DFT results

MoSeTe (P21/m), 2D form, 1 layer
functional: PBE+D3(BJ)
electron work function: 4.67 eV

Al2GaAs3(100) (I-4m2), 8.0 Å film
functional: TPSS
CBM depth below vacuum: 4.15 eV

In9AlGa2Se12 (P31m)
functional: MACE-MPA-0+D3(BJ) (machine-learned potential)
Voigt–Reuss–Hill shear modulus: 15.65 GPa
polycrystalline Young's modulus (Hill): 40.13 GPa
highest phonon frequency at q = 0 for the cell used in the calculation: 327.4 cm^-1
alloy formation enthalpy from the P3m1 parent compounds In3GaSe4 and In3AlSe4: -2.807 meV per atom

Na3NO3 (I4cm)
functional: DFT (PBEsol)
a-axis length: 6.360 Å
lattice parameter c: 9.110 Å

ordered ThSe0.5S2.5 (Pm), 2D form, 1 layer
functional: HSEsol
remark: doubtful
CBM depth below vacuum: 4.07 eV

GaBP2 (P3m1)
functional: PET-OMat-S (machine-learned potential)
remark: without LO-TO splitting
maximum zone-center phonon frequency (no LO-TO splitting): 684 cm^-1

MnBi (manganese bismuth) (P63/mmc)
functional: PET-OMat-S (machine-learned potential)
V/N: 23.2 A^3/atom
experiment: volume 24.50 Å³/atom (diffraction)

ordered InAs0.5Sb0.5 (P3m1), point defect Cu_{i}^0, 36-atom cell, from the pure elements
functional: DFT (PBEsol)
remark: doubtful
formation energy E_f: 1.10 eV